At the SOGGA level, CuAl (Pmma) shows a volume per atom of 13 Å³ per atom. Measurements on CuAl (C2/m) find a volume of 14.03 Å³/atom (diffraction).
According to LDA, trigonal yttrium oxyselenide (Y₂O₂Se) (P3̄m1) has a theoretical band gap of 1.9 eV.
At the OFR2 level, rhombohedral zirconium monoarsenide (ZrAs) (R3m) shows an electronic DOS in a window of about ±0.2 eV centered on the Fermi energy of 0.271 states/eV per atom and an avg. Fermi velocity vF of 3.198 10⁵ m/s.
At the PBEsol level, GaAl2As2Sb (I-4m2) (remark: doubtful) shows an average ε∞ of 12.47, a mean κ_lat (T = 300 K) of 27.26 W/m-K, a κL (⊥ c, 300 K) of 29.60 W/m-K, an average lattice thermal conductivity of the isotopically pure crystal at room temperature of 27.62 W/m-K and an orientationally averaged refractive index in the long-wavelength limit of 3.531.
At the rMS-RPBEl level, hexagonal MgLuZn (P6̄2m) shows a volume per atom of 22 Å³ per atom.
At the PET-OMat-S (machine-learned potential) level, ThSi2-type yttrium disilicide (+1.5% biaxial strain in the (110) plane) shows a volume per atom of 20 Å³ per atom. Experiment gives unstrained YSi2 (P6/mmm) a volume of 17.53 Å³/atom (diffraction).
According to PBEsol, cubic Ti₃TaN (Pm3̄m) has a volume per atom of 14 Å³ per atom.
At the r2SCAN level, tetragonal Y₂Ag (I4/mcm) shows a (ρλ)_c of 10.44 10⁻¹⁶ Ω m².
According to GFN1-xTB (tight binding), 2H-tungsten(IV) selenide (P6₃/mmc) (+2.25% biaxial strain in the (0001) plane, other dimensions held) (remark: without LO-TO splitting) has a highest optical phonon frequency at Γ of 301 cm-1. Measurements on unstrained WSe2 (P63/mmc) find a highest zone-centre phonon of 310 cm⁻¹ (resonant Raman scattering).
At the SevenNet-l3i5 (machine-learned potential) level, orthorhombic Au₂Ni₃AgIn₂ (C222) (remark: without LO-TO splitting) shows a highest optical phonon frequency at Γ of 194 cm-1.
At the HLE17 level, triclinic Cu₂InAlTeSe₃ (P1) shows a theoretical band gap of 1.0 eV.
At the PET-OMAD-S (machine-learned potential) level, orthorhombic BeCd₄SSe₄ (Imm2) shows a volume per atom of 25 Å³ per atom.
At the r2SCAN level, rhombohedral Hf₂InS (R3m) shows a volume per atom of 20 Å³ per atom.
At the r²SCAN+D3(BJ) level, rhombohedral RbK₂Ag₃Sb₂ (R3̄m) shows a volume per atom of 31 Å³ per atom.
At the HSE06 level, monoclinic InGa₄AsN₃Sb (Cm) (remark: doubtful: it includes the strain energy of another functional's geometry) shows a heat of formation of 0.0 eV/atom.
At the r²SCAN+D4 level, cubic NH₄At (P4̄3m) shows an average ε∞ of 3.713, an orientationally averaged refractive index in the long-wavelength limit of 1.927 and a refractive index difference ne − no of 0.000.
According to SevenNet-l3i5 (machine-learned potential), trigonal Rh₃Zn₂Sb (P3̄m1) has a heat of formation of -0.4 eV/atom.
According to r²SCAN+rVV10, monoclinic Cr₁₀MnCu (C2/m) (remark: doubtful) has a net magnetic moment μ of 1.0 μB per atom.
At the r²SCAN+rVV10 level, Zr2PtS2Se4 (P3m1) shows a volume per atom of 23 Å³ per atom.
At the PET-OMat-S (machine-learned potential) level, tetragonal AuGa₅Te₈ (P4̄2m) shows an elastic constant C44 of 18.72 GPa, a νH of 0.263, a speed of sound (longitudinal, polycrystalline) of 2.891 km/s, a polycrystalline shear wave velocity of 1.639 km/s and a Debye temperature from elastic constants of 170.6 K.
At the PBEsol level, orthorhombic BaSrCdAs₂ (Cmc2₁) (on the lattice of BaSrMgAs2) (remark: without LO-TO splitting) shows a highest optical phonon frequency at Γ of 175 cm-1.
According to RPA@r²SCAN, Bi2InO4F (C2/m) has a heat of formation of -1.7 eV/atom.
According to RPA@r²SCAN, monoclinic Li₂GaRhO₄ (P2/m) has a heat of formation of -1.8 eV/atom.
At the r2SCAN level, tetragonal YScV₂O₈ (I4̄) (+1.5% biaxial strain in the (001) plane, other dimensions held) shows a low-frequency dielectric constant of 26.
According to r2SCAN, monoclinic Ba₂BiTaO₆ (+1% biaxial strain in the (100) plane) has a wavenumber of the lowest-lying optical phonon at the Brillouin zone centre (negative if imaginary) of 44.99 cm-1, an average ε∞ of 5.145 and an orientationally averaged refractive index in the long-wavelength limit of 2.268.
At the r2SCAN level, NiAs-type PtSn (P6₃/mmc) shows an electronic DOS in a window of about ±0.4 eV centered on the Fermi energy of 0.361 states/eV per atom.
According to LDA, tetragonal In₃Ir₂Ag (P4/mmm) has a wavenumber of the lowest-lying optical phonon at the Brillouin zone centre (negative if imaginary) of 46.71 cm-1.
According to PET-OMat-S (machine-learned potential), half-Heusler MgAuSn has a volume per atom of 23 Å³ per atom. When it is measured, the volume is 21.95 Å³/atom (diffraction).
At the HSE06 level, Zn5S2SeTe2 (Cm) (-1% biaxial strain in the (001) plane) shows a wavenumber of the lowest-lying optical phonon at the Brillouin zone centre (negative if imaginary) of 51.50 cm-1.
According to HSE06, LaCuGa2Al4 (P4/mmm) has a theoretical band gap of 0.0 eV.
At the LDA level, rhombohedral Y₂PdTe (R3m) shows an electronic DOS in a window of about ±0.2 eV centered on the Fermi energy of 0.419 states/eV per atom and an avg. Fermi velocity vF of 3.083 10⁵ m/s.
According to PET-MAD-S 1.6 (machine-learned potential), hexagonal ZrTiSi (P6̄2m) (remark: without LO-TO splitting) has a highest optical phonon frequency at Γ of 414 cm-1.